| Formula | Space group | Functional | Remark | Result | measured |
|---|---|---|---|---|---|
| P63/mmc Mg(10-11) on Pnma YF3(010) | - | r2SCAN+rVV10 | this method failed a lab check: work of separation | work per unit area to separate the interface into two free surfaces 0.328 J/m2 | - |
| wurtzite ZnO | P63mc | DFT-r2SCAN | - | computed energy band gap 1.2 eV | band gap 3.28 eV (powder, 300 K, photoluminescence) |
| F-43m AlAs(110) on P31c Si3N4(10-10) | - | r2SCAN+rVV10 with HSE06 band edges | - | valence band offset (film relative to the substrate) 2.61 eV; conduction band offset (film relative to the substrate) -1.55 eV | - |
| P63/mmc GaS(0001) on F-43m CdSe(110) | - | r2SCAN+rVV10 | - | work per unit area to separate the interface into two free surfaces 0.194 J/m2; shortest nearest-neighbor distance across the interface 3.49 Å; dipole-induced potential shift at the interface -0.142 eV | - |